DFT results

- Ni$_{12}$PrNdAs$_{7}$ (P-6): PBE volume per atom 14.2 Å^3/atom
- CdSb (Pbca), +0.5% biaxial strain in the (001) plane: PET-OMAD-S (machine-learned potential) volume per atom 28.4 Å^3/atom; vs lab value: unstrained CdSb (Pbca): volume = 28.46 Å³/atom (diffraction)
- cubic perovskite ZrPbO$_{3}$: PBE volume per atom 14.7 Å^3/atom; vs lab value: ZrPbO3 (Pbam): volume = 14.27 Å³/atom (100 K, diffraction)
- antifluorite Be$_{2}$Si, +1% biaxial strain in the (001) plane: r2SCAN volume per atom 12.4 Å^3/atom
- γ-P$_{3}$N$_{5}$, at 4 GPa: PET-OMat-S (machine-learned potential) volume per atom 9.3 Å^3/atom; vs lab value: P3N5 (Imm2) at ambient pressure: volume = 9.25 Å³/atom (diffraction)
- Hg4SSeTe2 (P3m1, No. 156): PET-OMAD-S (machine-learned potential) volume per atom 30.7 Å^3/atom
- monoclinic VAg$_{3}$O$_{4}$, +3% biaxial strain in the (001) plane: PET-MAD-S 1.6 (machine-learned potential) volume per atom 14.9 Å^3/atom; vs lab value: unstrained VAg3O4 (C2/c): volume = 14.58 Å³/atom (100 K, diffraction)
- InGa5P3As3 (Pm), +3% uniaxial strain along [001]: GFN1-xTB (tight binding) volume per atom 23.7 Å^3/atom
- rock salt SiC (Fm-3m): PET-MAD-S 1.6 (machine-learned potential) volume per atom 8.2 Å^3/atom; vs lab value: SiC (R3m): volume = 10.35 Å³/atom (diffraction)
- Pt$_{3}$CoSi$_{4}$ (Pm), +0.5% biaxial strain in the (001) plane: PBEsol volume per atom 14.0 Å^3/atom
- TiZrBa$_{2}$O$_{6}$ (P4/mmm), +2.4% uniaxial strain along [110]: MACE-MPA-0+D3(BJ) (machine-learned potential) volume per atom 14.2 Å^3/atom
- Ge$_{3}$Si$_{3}$N$_{8}$ (P31c): r2SCAN volume per atom 11.3 Å^3/atom
- CdGe$_{2}$Br$_{6}$ (P-3m1): LDA volume per atom 27.4 Å^3/atom
- tetragonal zircon VBiO$_{4}$ (I4$_{1}$/amd), at 9 GPa: PET-OMAD-S (machine-learned potential) volume per atom 13.3 Å^3/atom; vs lab value: VBiO4 (I41/amd) at ambient pressure: volume = 14.63 Å³/atom (diffraction)
- Zr$_{3}$Hf$_{4}$C$_{3}$N$_{4}$ (I4mm), -1% uniaxial strain along [100]: PBE volume per atom 12.2 Å^3/atom
- Dy3Ni2As2P2 (C2/c): PBE volume per atom 19.4 Å^3/atom